DFT results

## orthorhombic ordered Ga0.4Al0.6N [No. 44], [001]–[100] shear strain: +4.5%
PBEsol results
mean electron mass: 0.25 m_e

## hexagonal Ta6GaSi [No. 187]
PET-OMAD-S (machine-learned potential) results
elastic constant C11: 153.4 GPa
elastic constant C12: 279.1 GPa
elastic constant C13: 94.08 GPa
elastic constant C33: 326.2 GPa
elastic constant C44: 46.95 GPa

## orthorhombic Hg3ZnS2Se2 [No. 35]
PBEsol results
volume: 25.5 Å³/atom

## Mo2AuSe4 [Fd-3m]
HSE06 results
remark: not the ground state
energy of formation: -0.31 eV/atom

## trigonal PdNiIn2Bi [No. 156]
rSCAN results
density of states within about 0.2 eV of the Fermi level: 0.488 states/eV per atom

## monoclinic Cu2HgTiSe2Te2 [No. 5]
r2SCAN results
density: 6.275 g/cm³
mean distance to the nearest neighbour: 2.499 Å
lattice constant a: 13.18 Å
lattice constant b: 5.955 Å
lattice constant c: 5.944 Å
β of the conventional cell: 116.5 °

## Ti2InN [P63/mmc]
r2SCAN-L results
density of states within about 0.2 eV of the Fermi level: 0.565 states/eV per atom

## monoclinic OsS2Br12 [No. 12], P = 1.5 GPa
HSE06 results
calculated band gap: 1.17 eV

## tetragonal YBa2Au3O6 [No. 123]
mBEEF results
remark: doubtful: it includes the strain energy of another functional's geometry
energy of formation: -1.75 eV/atom

## FeS [P-6m2]
PET-OMat-S (machine-learned potential) results
remark: not the ground state
elastic constant C44: 47.68 GPa
Poisson's ratio (Hill average): 0.303
longitudinal speed of sound in a polycrystal: 5.863 km/s
transverse speed of sound in a polycrystal: 3.116 km/s
elastic Debye temperature: 433.0 K
experimental value: FeS (P4/nmm): Debye temperature = 253.7 K (single crystal, calorimetric, T^3 term of heat capacity)

## monoclinic Pd2NiSi4 [No. 12], under uniaxial strain of -1.6% in the [100] direction
MACE-MPA-0 (machine-learned potential) results
energy relative to the unstrained cell: 0.842 meV/atom
uniaxial stress, positive in tension: -1.103 GPa

## cubic TiBi [No. 198]
r2SCAN results
Poisson's ratio (Hill average): 0.315
longitudinal speed of sound in a polycrystal: 3.867 km/s
transverse speed of sound in a polycrystal: 2.010 km/s
elastic Debye temperature: 240.6 K

## monoclinic BiO2 [No. 15]
GW (G0W0 from r2SCAN) results
calculated smallest direct gap: 2.487 eV
experimental value: band gap = 2.0 eV (powder)

## monoclinic SnCdSSe [No. 10]
HLE17 results
calculated band gap: 0.74 eV

## hexagonal K2In [No. 191]
LAK results
energy of formation: -0.06 eV/atom

## NbPdSi [Pnma], +1% uniaxial strain along [100]
HSE06 results
calculated band gap: 0.00 eV